MACE-MPA-0 (machine-learned potential) gives SnPbLa2Se6 [I4/m, no. 87] a V/N of 29 Å3/atom.

DFT (PBEsol) predicts that LiMg2Ge [F-43m, no. 216] (remark: doubtful) has an average DOS within approximately ±0.2 eV of the Fermi level of 0.394 states/eV per atom and a ⟨v_F⟩ of 7.763 10⁵ m/s.

r2SCAN+D3(BJ)-ATM predicts that In4SbN3 [P-43m] has an average DOS within approximately ±0.2 eV of the Fermi level of 0.204 states/eV per atom, a VRH shear modulus G of 28.36 GPa, an isotropic Young's modulus in the Voigt–Reuss–Hill (VRH) scheme of 77.66 GPa, an elastic tensor component C11 of 126.0 GPa, an elastic tensor component C12 of 85.43 GPa and an elastic tensor component C44 of 35.52 GPa.

MACE-MPA-0+D3(BJ) (machine-learned potential) gives FeOCl-type TiNBr a V/N of 18 Å3/atom. When it is measured, the volume is 18.26 Å³/atom (diffraction).

PBE+D4 predicts that Cs2LiGaH4F2 [C2/m] (-1% uniaxial strain along [001]) (remark: doubtful) has a harmonic average of the effective mass of holes over crystal directions of 0.927 mₑ.

SevenNet-l3i5+D3(BJ) (machine-learned potential) predicts that AgAlO2 [P63/mmc] (+1.5% biaxial strain in the (0001) plane) has a V/N of 11 Å3/atom. Experimentally, unstrained AgAlO2 (P63/mmc) has a volume of 11.09 Å³/atom (diffraction).

HSE06@PBE gives HfAl2PbO6 [Imm2, no. 44] (biaxially strained by -3% in the (010) plane, cell otherwise fixed) a calculated minimum direct energy gap of 4.809 eV.

DFT (PBE) gives Ti2HfO6 [C2, no. 5] a V/N of 21 Å3/atom.

LAK predicts that FeTaO2S2 [P2/m] has a net magnetization of 0.0 μ_B/atom.

MACE-MPA-0 (machine-learned potential) gives CdCuAg [Imma, no. 74] a formation energy from the elements of 0.1 eV/atom.

DFT (r2SCAN) gives TlSe [P63/mmc, no. 194] (+0.5% equibiaxial strain in (0001)) an average DOS within approximately ±0.2 eV of the Fermi level of 0.512 states/eV per atom, a ⟨v_F⟩ of 5.671 10⁵ m/s, a total energy per atom referenced to zero strain of 0.488 meV per atom and a mean in-plane normal stress in the tension-positive convention of 0.213 GPa.

MACE-MPA-0 (machine-learned potential) predicts that Pt4TiSi3 [Pm] (-1.6% biaxial strain in the (010) plane) has a V/N of 16 Å3/atom.

WC+U gives FeY2NaO6 [R-3, no. 148] a calculated VBM–CBM gap of 1.5 eV.

CHGNet 0.3.0 (machine-learned potential) gives Mo3KTe3 [P63/m, no. 176] (remark: doubtful: it relaxed to a cell whose proportions differ from the given one's by over 8%) a V/N of 29 Å3/atom.

DFT (PBEsol) predicts that YLuO3 [P3m1] (+2.4% uniaxial strain along [0001]) has a static dielectric constant κ of 20.

DFT (PBEsol) predicts that t-HfO2 (under 8 GPa pressure) has a frequency of the lowest Γ-point optical mode (negative values denote imaginary frequencies) of 113.3 cm^-1 and a relative permittivity ε_r (electronic contribution, averaged over directions) of 5.172. Experimentally, HfO2 (phase not stated) at ambient pressure has an electronic permittivity of 4 (refractive index squared).

DFT (PBE) predicts that RbBF4 [P4/mbm, no. 127] (remark: doubtful) has a harmonic average of the effective mass of holes over crystal directions of 2.978 mₑ.

PBEsol+D3(BJ) gives In2CdSe4 [I-42m, no. 121] (+2.4% equibiaxial strain in (001)) a total energy per atom referenced to zero strain of 5.046 meV per atom and a mean in-plane normal stress in the tension-positive convention of 1.223 GPa.

mBJ predicts that NbTaAg2O6 [Amm2, no. 38] has a calculated minimum direct energy gap of 2.413 eV.

DFT (r2SCAN) predicts that ordered PbS0.25Se0.75 [P-6m2, no. 187] has a harmonic average of the effective mass of holes over crystal directions of 0.275 mₑ.

DFT (PBE) gives pyrochlore Ti2La2O7 [Fd-3m, no. 227] (+1% equibiaxial strain in (001)) an electron effective mass of 0.94 mₑ.

DFT (PBE) predicts that ordered Zr0.5Ti0.5O2 [P-4m2, no. 115] (under 6 GPa pressure) (remark: doubtful) has a harmonic average of the effective mass of holes over crystal directions of 1.192 mₑ.

GFN1-xTB (tight binding) gives wurtzite InN [P63mc] (-1.2% biaxial strain in the (0001) plane) a total energy per atom referenced to zero strain of 2.089 meV per atom and a mean in-plane normal stress in the tension-positive convention of -1.637 GPa.

GFN1-xTB (tight binding) predicts that ordered CuCl0.5Br0.5 [P3m1, no. 156] (remark: without LO-TO splitting) has an ω_max(Γ) of 252 cm^-1.